| Crystal | Symmetry | Case | lab value | Functional | Remark | Result |
|---|---|---|---|---|---|---|
| SbBPAs | No. 160 | - | - | DFT-PBEsol | - | average volume per atom 18.1 Å3/atom |
| ZrWNbC₃ | No. 156 | - | - | DFT-PBEsol | - | theoretical density 9.967 g/cm³; ⟨dNN⟩ 2.219 angstrom; cell parameter a 3.167 angstrom; lattice constant c 7.751 angstrom; average Nb-site bond length (6 nearest neighbors) 2.232 angstrom |
| hexagonal boron nitride | - | biaxial ε∥ = -3%, (0001) plane | - | GFN1-xTB (tight binding) | - | strain-induced change in total energy 61.31 meV per atom; average in-plane stress (σxx + σyy)/2 (tensile > 0) -38.21 GPa |
| VPtSe4 | P2/m | - | - | LDA (VWN) | - | density of states within about 0.2 eV of the Fermi energy 0.518 states/eV per atom; spin polarisation near the Fermi level 61.45 %; maximum local spin moment 1.174 μB |
| MgZnSn₂O₆ | No. 146 | in the unit cell of CdZnSn₂O₆ | - | DFT-PBEsol | - | ⟨dNN⟩ 2.071 angstrom; average Mg-site bond length (6 nearest neighbors) 2.189 angstrom |
| ZrTiSe4 | I-4m2 | - | - | DFT-r2SCAN | - | calculated E_gap 0.00 eV |
| Pd3As | I-4 | +2% biaxial strain in the (001) plane, other dimensions held | - | DFT-r2SCAN | - | density of states within about 0.4 eV of the Fermi energy 0.431 states/eV per atom; strain-induced change in total energy 11.79 meV per atom; average in-plane stress (σxx + σyy)/2 (tensile > 0) 5.879 GPa |
| CdSnSeTe | No. 156 | in the unit cell of CdZnSeTe | - | DFT-PBEsol | - | density of states within about 0.2 eV of the Fermi energy 0.209 states/eV per atom; mean Fermi speed 5.460 10⁵ m/s |
| Al4PAs2Sb | Pmm2 | +1% biaxial strain in the (001) plane | - | DFT (LDA) | - | mh* (harmonic average over directions) 0.367 m₀ |
| Ta₃V₃GaGe | No. 146 | biaxial ε∥ = -0.75%, (10-10) plane | - | PET-MAD-S 1.6 (machine-learned potential) | - | average volume per atom 15.2 Å3/atom |
| RuNiSi₄ | No. 123 | - | - | DFT-r2SCAN | without LO-TO splitting | highest Γ-point phonon frequency 396 cm^-1 |
| Ag₂PbGeS₄ | No. 12 | - | - | DFT-PBE | - | density of states within about 0.2 eV of the Fermi energy 0.317 states/eV per atom |
| MgCrPBr | No. 25 | - | - | DFT-PBEsol | - | density of states within about 0.2 eV of the Fermi energy 0.403 states/eV per atom; mean Fermi speed 2.806 10⁵ m/s; spin polarisation near the Fermi level 100 %; maximum local spin moment 3.531 μB |
| Na₂TaNbO₆ | No. 146 | biaxial ε∥ = +1%, (0001) plane | - | DFT-PBE | - | average volume per atom 13.4 Å3/atom |
| MoWN₂ | No. 156 | - | - | DFT-PBE | - | average volume per atom 10.1 Å3/atom |
| Ni₂InSb | No. 71 | at a pressure of 6 GPa | - | DFT-PBE | - | density of states within about 0.2 eV of the Fermi energy 0.522 states/eV per atom; mean Fermi speed 4.724 10⁵ m/s |
| Sn2GeSi3N8 | Pm | +1% biaxial strain in the (001) plane | - | PET-OMAD-S (machine-learned potential) | - | average volume per atom 12.8 Å3/atom |
| Ge₃Si₅ | No. 25 | biaxial ε∥ = +3%, (001) plane | - | GFN1-xTB (tight binding) | - | strain-induced change in total energy 14.34 meV per atom; average in-plane stress (σxx + σyy)/2 (tensile > 0) 3.225 GPa |
| Ga2Al3P2As3 | R3m | - | - | DFT-PBE | - | mh* (harmonic average over directions) 0.210 m₀ |
| HfZrSe₄ | No. 115 | - | - | GW (G₀W₀@LDA) | - | calculated E_gap 0.54 eV |
| Ti₃VAl₂C₂ | No. 156 | biaxial ε∥ = +1%, (0001) plane | - | DFT-r2SCAN | doubtful: the average over energy may be far from the value at the Fermi level itself, and can even change the other way | density of states within about 0.2 eV of the Fermi energy 0.414 states/eV per atom |
| WMo | Cmmm | +1% uniaxial strain along [001] | - | DFT-PBE | - | density of states within about 0.2 eV of the Fermi energy 0.532 states/eV per atom; mean Fermi speed 7.798 10⁵ m/s; uniaxial normal stress (compression negative) 3.311 GPa |
| Sr₂ScNbO₆ | No. 123 | - | - | DFT-PBE | - | bulk modulus B0 148 GPa |
| cadmium indate | No. 227 | in the unit cell of CdGa₂O₄ | - | PBE0@PBE | - | calculated minimum direct band gap 3.973 eV |
| HfSiGe2 | P-4m2 | - | - | DFT-PBEsol | - | density of states within about 0.2 eV of the Fermi energy 0.471 states/eV per atom; mean Fermi speed 3.181 10⁵ m/s |
| Mg₃CdZn₄O₈ | No. 6 | - | - | SCAN | doubtful: it includes the strain energy of another functional's geometry | ΔHf -2.05 eV atom⁻¹ |
| monoclinic LiYO₂ | - | +2.4% biaxial strain parallel to (001), zero out-of-plane strain | - | vdW-DF-cx | - | calculated E_gap 3.99 eV |
| NiFe | No. 99 | - | NiFe (P4/mmm): volume = 11.49 Å³/atom (diffraction) | MACE-MPA-0 (machine-learned potential) | - | average volume per atom 11.4 Å3/atom |
| GaAlP₂ | No. 8 | - | - | GFN1-xTB (tight binding) | - | average volume per atom 21.9 Å3/atom |
| yttrium tantalate | No. 4 | biaxial ε∥ = +1.6%, (001) plane | - | DFT-PBEsol | - | effective mass of electrons 1.32 m₀ |
| rock-salt hafnium nitride | No. 225 | - | - | DFT-PBE | - | density of states within about 0.2 eV of the Fermi energy 0.299 states/eV per atom |
| MoReSe4 | P-6m2 | at 3 GPa | - | rev-vdW-DF2 | - | density of states within about 0.2 eV of the Fermi energy 0.538 states/eV per atom |